Computed values

Compound, Space group, Case, Method, Result, measured
Bi2Sc2Sb2Se9, "Cm, monoclinic", -, rev-vdW-DF2, atomic volume 27.0 Å^3/atom, -
BiSr2I, "P4/mmm, tetragonal", cell parameters taken from Ca2BiI, DFT (PBEsol), average nearest-neighbor distance 3.145 Å; average nearest-neighbor distance at the 6-coordinate Sr site 3.204 Å, -
Zn2PbS3, "P3m1, trigonal", -, MS0, E_form -0.59 eV per atom, -
C10H7F2N3O, "P-1, triclinic", external pressure of 1.5 GPa, HSE06+D3, atomic volume 9.3 Å^3/atom, "C10H7F2N3O (P-1) at ambient pressure: volume 10.66 Å³/atom (294 K, diffraction)"